Computed values

Cd3 Se1 Te2 in P-6m2 | DFT-LDA | density of states at the Fermi level: 0.336 states/eV per atom
Ag₃Pd₃Sn₂ intermetallic in Pmm2 | GGA-PBE | density: 10.33 g/cm^3 | average nearest-neighbor distance: 2.892 angstrom | cell length a: 4.697 angstrom | lattice constant b: 5.934 angstrom | lattice parameter c: 5.078 angstrom | Pd-site bond length averaged over the 12 nearest neighbours: 2.923 angstrom
VNi₂Si (vanadium nickel silicide) in Fm-3m | GGA-PBEsol | density: 7.230 g/cm^3 | average nearest-neighbor distance: 2.447 angstrom | cell length a: 5.651 angstrom | V-site bond length averaged over the 8 nearest neighbours: 2.447 angstrom
RhCuAl₃ intermetallic in P-3m1 | SevenNet-l3i5 (machine-learned potential) | lowest Γ-point phonon frequency excluding acoustic modes (imaginary reported as negative): 61.41 cm^-1
Si1 Sn1 in R3m | r²SCAN | hole conductivity effective mass (directional harmonic mean): 0.125 m_0
B1 carborundum, uniaxial strain ε = +1.2% along [111] | GGA-PBEsol (remark: without LO-TO splitting) | highest phonon wavenumber at q = 0 (without LO–TO splitting): 428 cm^-1 [experiment: unstrained SiC (3-layer polytype, F-43m): highest zone-centre phonon 795 cm⁻¹ (Raman)]
cubic perovskite caesium germanium iodide | r²SCAN | theoretical lowest direct band-gap energy E_dir: 0.572 eV [experiment: CsGeI3 (R3m): band gap 1.6 eV]
NbCrZn₄ intermetallic in P6₃/mmc | GGA-PBE | largest local magnetic moment (spin contribution): 2.900 Bohr magnetons